When AlSi2Te (P-3m1) is calculated with r²SCAN+D4, the shear elastic modulus is 25 GPa and the tensile modulus is 62 GPa. We ran GGA-PBEsol on KZr2TaON3 (R3m) and found that its shear elastic modulus is 99 GPa and its tensile modulus is 250 GPa. We ran r²SCAN on Hg3MoTe2 (P-6m2) and found that its bulk modulus K is 23 GPa. When Cu2CdSiTeS3 (Cm) is calculated with HSE, the atomic volume is 21.4 Å³ per atom. When Ti2IrPtGe2 (P-4m2) is calculated with a learned potential, on slabs that it relaxed and DFT didn't, the mean surface energy γ of the equilibrium morphology (slabs relaxed by ML force field, not by DFT) is 2.05 J/m^2, the area fraction of the dominant facet family in the Wulff shape (MLIP-relaxed slabs, no DFT relaxation) is 50 %, the Wulff shape flatness (MLIP-relaxed slabs, no DFT relaxation) is 1.02, the Wulff shape elongation (MLIP-relaxed slabs, no DFT relaxation) is 1 and the Wulff particle sphericity Ψ (surface slabs relaxed by a machine-learning force field, not DFT) is 0.96. When Hg4Ti2Te3S (P-3m1) is calculated with r²SCAN, the formation energy from the elements is -0.56 eV per atom. When IrAu7Zn8Sn8 (P-42m) is calculated with r²SCAN, the bulk modulus K is 91 GPa. We ran r²SCAN on Rh2CoGe (Fm-3m) and found that its magnetic moment per atom is 0.73 μ_B/atom. We ran r²SCAN on the (100) surface of Ca2LaRu2O7 (Cmc21) (remark: on (100), O next to Ca, H to O) and found that its adsorption energy ΔE_ads of H2O dissociated into neighboring fragments, calculated with r2SCAN is -1.74 eV. Measurements on AlAs (F-43m) find a band gap of 2.15 eV (300 K). We ran G0W0 with spin-orbit coupling on aluminium arsenide and found that its computed band-gap energy is 2.35 eV. When Cu2GaAlTe4 (I-4) is calculated with DD-RSH-CAM with spin-orbit coupling, the offset of the lowest direct gap above the band gap calculated with DD-RSH-CAM is 0.13 eV. When OsC3O3F2 (P31) is calculated with r²SCAN, the atomic volume is 20.1 Å³ per atom. When OsTeS (P213) is calculated with r²SCANh, the computed direct gap E_g^dir is 1.24 eV, the computed E_g (with SOC) is 0.73 eV, the calculated density is 10.56 g/cc and the energy relative to competing phases is 91 meV atom⁻¹. When BiInS3 (P21/m) is calculated with r²SCAN+rVV10, the atomic volume is 24.8 Å³ per atom. We ran r²SCAN on the (01-12) face of NaZr2S3 (P-3m1) and found that its E_surf is 0.50 J/m^2. When Mg4ZnO5 (P-1) is calculated with r²SCAN, the computed band-gap energy is 4.38 eV. When a H interstitial in Nd3Y4Pt3 (P63mc) is calculated with r²SCAN (remark: 4f moments left out), the binding energy for single-H insertion is 0.97 eV, the effective volume of one added hydrogen atom is 1.9 Å3 and the change in the cell's net magnetic moment due to a single hydrogen interstitial is -1.07 μ_B. We ran HSE on Tl2Sr11Zn23O36 (Pm) and found that its formation energy from the elements is -1.80 eV per atom. When V2O5 (Pmmn) is measured, the electron affinity is 6.46 eV. When the (111) surface of B-V2O5 (C2/c) is calculated with r²SCAN+rVV10, the VBM depth below vacuum (semi-local functional) is 7.95 eV and the electron affinity at the semilocal level is 6.31 eV. When Ba4MgZnTe2O12 (R-3m) is calculated with r²SCAN+rVV10, the atomic volume is 13.3 Å³ per atom. When Sr2Ir3O8 (P4132) is calculated with r²SCAN+rVV10 (remark: the magnetic order is undecided), the magnetic moment per atom is 0.07 μ_B/atom. We ran r²SCAN on the (20-21) face of WC-type niobium(III) nitride and found that its E_surf is 2.95 J/m^2. We ran r²SCAN on the (310) face of Ba2Ag2ZnO2Se2 (Cmce) and found that its E_surf is 0.60 J/m^2. We ran r²SCAN on Ni3In2Bi (P6/mmm) and found that its bulk modulus K is 104 GPa. When Mg4TeSe3 (P4/nmm) is calculated with r²SCAN+rVV10, the magnetic moment per atom is 0.00 μ_B/atom. Experimentally, BaSm2PtO5 (P4/mbm) has a volume of 14.64 Å³/atom (diffraction). We ran r²SCAN on BaSm2PtO5 (P4/mbm) and found that its atomic volume is 14.7 Å³ per atom. When TlTiS4 (P21/c) is calculated with r²SCAN+rVV10, the formation energy from the elements is -0.91 eV per atom. We ran r²SCAN on Ti2VN3 (C2/m) and found that its calculated density is 5.59 g/cc, its energy relative to competing phases is 20 meV atom⁻¹, its cohesive energy per atom is 6.46 eV per atom and its electronic DOS g(E_F) is 0.31 per eV per atom. As measured, SiC (hexagonal, P63mc) has a mean surface energy of 3 J/m². When the (01-12) face of carborundum (R3m) is calculated with r²SCAN (remark: may be polar), the E_surf is 3.45 J/m^2. We ran r²SCAN on K8Tl3MgTaO3F12 (I4mm) and found that its atomic volume is 17.9 Å³ per atom. When ScGa2RhO6 (P21/m) is calculated with r²SCAN, the bulk modulus K is 171 GPa. We ran GGA-PBEsol on hexagonal ZrO (P-62m) and found that its formation energy from the elements is -2.79 eV per atom.